Hf3Ta4TiSi4 in Amm2, (001) biaxial strain, ε = +2% by r2SCAN-L → density of states within about 0.4 eV of the Fermi level 0.541 states/eV per atom
TaNbVWTe8 in Cm, (100) biaxial strain, ε = +3% by DFT (r2SCAN) → density of states within about 0.4 eV of the Fermi level 0.438 states/eV per atom, spin polarisation near the Fermi level -2.18 %, largest spin moment on one atom 1.802 μB
TaNbC2 in P-3m1, at 4 GPa by DFT (r2SCAN) → change in volume -1.506 %
C4H12F4O2Te2Pb2 in P-1, at 4.5 GPa by rVV10 → mean electron mass 0.78 electron masses
FePtB2 in Amm2 by DFT-PBEsol → energy of formation -0.15 eV per atom
hexagonal chromium heminitride, +1% [1-100] uniaxial strain by DFT (r2SCAN) → mean transverse strain -0.313 %
LuTl3 in Pm-3m by DFT-PBEsol → theoretical band gap 0.00 eV
Ag5Cu3 in P2/m, (001) biaxial strain, ε = -0.8% by DFT (r2SCAN) → volume 15.0 Å³ per atom
CaAgZnSi2 in I-4m2 by DFT (r2SCAN) → density of states within about 0.2 eV of the Fermi level 0.185 states/eV per atom, shear modulus (Hill average) 49.69 GPa, Young's modulus (Hill average) 124.0 GPa, elastic constant C11 149.3 GPa, elastic constant C12 34.43 GPa, elastic constant C13 50.53 GPa
MnCo3Fe2Ni2 in P-4m2, using the MnCo3Pt2Ni2 cell parameters by DFT-PBEsol → net moment 1.87 μB per atom
NbCu2 in Immm by RPA@r2SCAN → energy of formation 0.14 eV per atom
Ba3MnO4 in R-3c by DFT (r2SCAN) → net moment 0.38 μB per atom
Cu2ZnGeS3Te in P1, at 6 GPa by DFT (r2SCAN) → theoretical smallest direct gap 0.422 eV
Hf2Ir2Zn in P4/mbm by DFT (LDA) (remark: doubtful: it includes the strain energy of another functional's geometry) → energy of formation -0.63 eV per atom
CsKH2Cl4 in I422 by TPSSh → theoretical band gap 6.48 eV
Ga4BNAs4 in Imm2 by PET-OMAD-S (machine-learned potential) (remark: without LO-TO splitting) → top optical phonon 627 cm⁻¹
FeIrPtGa in F-43m by DFT (r2SCAN) → net moment 0.93 μB per atom
HfMo2Si2C5 in P3m1 by hybrid DFT (HSE06) (remark: doubtful: it includes the strain energy of another functional's geometry) → energy of formation 0.10 eV per atom
selenium(VI) oxide (SeO3) in P-42_1c, at 4 GPa by DFT (LDA) → theoretical band gap 2.45 eV
In3AlN3P in P3m1 by r2SCAN+D3(BJ) → density of states within about 0.2 eV of the Fermi level 0.075 states/eV per atom
Ca2Co3Cd in R-3m, spins parallel by DFT (LDA) → volume 16.0 Å³ per atom
BaVMnP2 in I-4m2 by DFT-PBEsol (remark: doubtful) → net moment 0.27 μB per atom
silver thioaluminate (AgAlS2) in P3m1, +0.5% [11-20] uniaxial strain by hybrid DFT (HSE06) → theoretical band gap 2.86 eV [experimental value: unstrained AgAlS2 (I-42d): band gap = 3.13 eV (single crystal, room-temperature gap)]
TiPt2S3Se3 in P3m1 by HSE06+D3 → density 6.867 g/cm³, mean distance to the nearest neighbour 2.434 Å, lattice constant a 3.567 Å, lattice constant c 16.92 Å, mean distance from the Ti site to its 6 nearest neighbours 2.498 Å
Co6AgRu2Al6 in Fmmm by PET-OMat-S (machine-learned potential) → shear modulus (Hill average) 85.01 GPa, Young's modulus (Hill average) 217.1 GPa, Poisson's ratio (Hill average) 0.277, longitudinal speed of sound in a polycrystal 6.184 km/s, transverse speed of sound in a polycrystal 3.436 km/s, elastic Debye temperature 488.4 K
SrN6 in P2_1/m by SOGGA11-X → theoretical band gap 6.99 eV
Ta2Ni3PdAu2 in I2_12_12_1 by DFT (LDA) → density of states within about 0.4 eV of the Fermi level 0.679 states/eV per atom
MnNi6 in C2/m by SevenNet-l3i5 (machine-learned potential) (remark: without LO-TO splitting) → top optical phonon 290 cm⁻¹
Ti2PSb in P63/mmc by LAK → density of states within about 0.2 eV of the Fermi level 0.357 states/eV per atom
PbGe2Cl6 in C2/m by rev-vdW-DF2 → hole mass (harmonic mean over directions) 3.175 m_e
RuAgP in F-43m by PET-OMat-S (machine-learned potential) → lowest optical phonon at the zone centre (negative if imaginary) 184.6 cm⁻¹
NaLaIn2I6 in R3 by DFT-PBEsol → elastic Debye temperature 79.80 K